Calculated properties

crystal  space group  case  theory  remark  result  measured
low-temperature monoclinic BiPO4  -  -  r²SCAN  -  calculated largest E_g near the Fermi energy 4.446 eV; calculated highest occupied to lowest unoccupied eigenvalue gap 4.446 eV  band gap 3.87 eV (powder, diffuse reflectance)
VSn3SSe7  No. 6  -  rVV10  -  average volume per atom 25.7 Å^3/atom  -
MnPdTe  No. 160  Cd-on-Mn substitution, 1 in 8  PBEsol  -  a-axis lattice constant 4.411 Å; c 10.85 Å; average distance from the dopant site to its 4 nearest neighbors 2.754 Å; change in cell volume per atom 1.361 %  -
SrPtGa3  No. 107  (100) face, 8.7 Å film  r2SCAN+SOC  doubtful: it includes the strain energy of another functional's geometry  surface energy per unit area 0.96 J/m2  -
BiTeO3I  No. 14  Sb-on-Bi substitution, 1 in 4  SCAN+rVV10  doubtful: it includes the strain energy of another functional's geometry  ΔE_sub 0.07 eV  -
AgCu7  No. 65  In-on-Ag substitution, 1 in 4  BEEF-vdW  -  electronic density of states near the Fermi level (within about 0.4 eV) 0.290 states/eV per atom  -
MnRhP  No. 189  Cl-on-P substitution (next to 3 Mn and 6 Rh), 1 in 9  HSE06  doubtful: it includes the strain energy of another functional's geometry  ΔE_sub 2.43 eV  -
Y2NiN2  I4/mmm  -  MACE-MPA-0 (machine-learned potential)  -  VRH shear modulus G 81.03 GPa; E_Hill 205.3 GPa; elastic stiffness c11 278.0 GPa; elastic stiffness c12 87.81 GPa; elastic stiffness c13 76.25 GPa; elastic stiffness c33 284.3 GPa  -
LaAu2In2  No. 139  (100) face, 8.7 Å film  PBEsol  -  surface energy per unit area 0.97 J/m2  -
hexagonal YGaO3  No. 185  S-on-O substitution (site 3 of 4), 1 in 18  HSE06  doubtful  ΔE_sub 3.46 eV  -
L12 UAl3  -  (111) face, 12.2 Å film  PBEsol  not the ground state; doubtful  electronic density of states near the Fermi level (within about 0.2 eV) 1.917 states/eV per atom; spin polarisation near the Fermi level 20.98 %; maximum local spin moment 2.194 Bohr magnetons  -
Cs3Te2Se2  No. 2  (110) face, 8.8 Å film  PBEsol  -  surface energy per unit area 0.08 J/m2  -
n = 2 Ruddlesden–Popper Sr3Ti2O7  -  Hf-on-Sr substitution (9-fold site), 8.33% Hf  r²SCAN  doubtful: the moment doesn't fit the electron count, so bands are partly filled on this k-mesh  total spin moment m_s of the cell 1.556 Bohr magnetons; maximum local spin moment 0.207 Bohr magnetons  -
BeZn3SeTe3  Cm  -  vdW-DF3-opt1  -  calculated minimum vertical band gap 0.927 eV  -
HfVGe  No. 129  (100) face, 11.0 Å film  r²SCAN  -  vacuum work function 4.17 eV  -
Au3Ag2Sn2  No. 12  (001) face, 12.7 Å film  PBEsol  -  calculated E_gap 0.00 eV  -
kotulskite (PdTe)  -  (10-10) face, 3.6 Å film  LDA  -  surface energy per unit area 0.69 J/m2  -
Zn3In  No. 63  -  v2-sregTM  -  electronic density of states near the Fermi level (within about 0.2 eV) 0.278 states/eV per atom  -
ZrNiGe  No. 186  -  r2SCAN+rVV10  -  calculated E_gap 0.00 eV  -
Fe3Co  No. 129  -  r²SCAN  -  average volume per atom 11.5 Å^3/atom  -
InGaAl3As5  No. 8  -  RS-DDH  -  calculated largest E_g near the Fermi energy 1.782 eV; calculated highest occupied to lowest unoccupied eigenvalue gap 1.782 eV  -
W6Mo  No. 139  (001) face, 11.0 Å film  HSE06  -  calculated E_gap 0.00 eV  -
Nb5AsTe2  No. 6  far pair  HSE06  doubtful: it includes the strain energy of another functional's geometry  defect–defect interaction energy (negative if attractive) -1.192 eV  -
Ba4Au3  No. 2  -  r²SCAN  -  calculated E_gap 0.00 eV  -